Calculated properties

Formula; Symmetry; Case; Theory; Remark; Result; measured
tetragonal Pb₂CsCl₅; I4/mcm; -; r²SCAN+rVV10; -; "mass per unit volume 5.08 g/cm^3; energy above the convex hull of competing phases -20 meV per atom; cohesive energy 3.40 eV atom⁻¹"; -
CdHg₄S₅; C2; -; r2SCAN; -; electronic contribution to the dielectric constant from r2SCAN 6.58; -
AlSc₂FeO₆; P-6m2; -; r²SCAN+U; -; net magnetization 0.00 μB per atom; -
Ag₂SrSiSe₄; I-42m; -; HSE06; -; "calculated lowest direct bandgap 1.78 eV; mass per unit volume 5.30 g/cm^3; energy above the convex hull of competing phases -6 meV per atom"; -
MnTe₂; Pnnm; -; r²SCAN+rVV10; -; net magnetization 0.00 μB per atom; -
BiCeBa₂O₆; R-3; no spin; r²SCAN+U; -; mass per unit volume 7.05 g/cm^3; -
CuTi; Pmma; -; PBE; -; volume per atom 14.5 A^3/atom; CuTi (P4/mmm): volume 14.08 Å³/atom (diffraction)
In₂MgSe₄; Cmcm; -; r²SCAN+rVV10; -; volume per atom 28.7 A^3/atom; -
SnMg; P4/mmm; -; PBE; -; "shear modulus μ 9 GPa; modulus of elasticity 25 GPa"; -
MnLu₆As₂; P-62m; -; r2SCAN; -; "mass per unit volume 9.97 g/cm^3; energy above the convex hull of competing phases 63 meV per atom; cohesive energy 4.59 eV atom⁻¹"; -
Co₃Li₈S₈; R3m; -; r2SCAN; the magnetic order is undecided; net magnetization 0.00 μB per atom; -
BiSbI2; C2/m; -; r²SCAN+rVV10; -; formation energy -0.31 eV atom⁻¹; -
Ni₂Mg₃H₁₂; P-4m2; -; r2SCAN; -; contribution of hydrogen s orbitals to the density of states at the Fermi level 0.106 per eV per atom of any kind; -
AgMgYb; Pnma; -; PBE; -; net magnetization 0.00 μB per atom; -
TaAgBa₂O₆; Fm-3m; -; r2SCAN; -; net magnetization 0.00 μB per atom; -
SnKAs; P6₃mc; -; HSE06; -; "calculated lowest direct bandgap 0.92 eV; calculated E_gap with SO coupling 0.87 eV"; optical gap 0.65 eV (from a Tauc plot for an indirect gap, at an unstated temperature, by diffuse reflectance)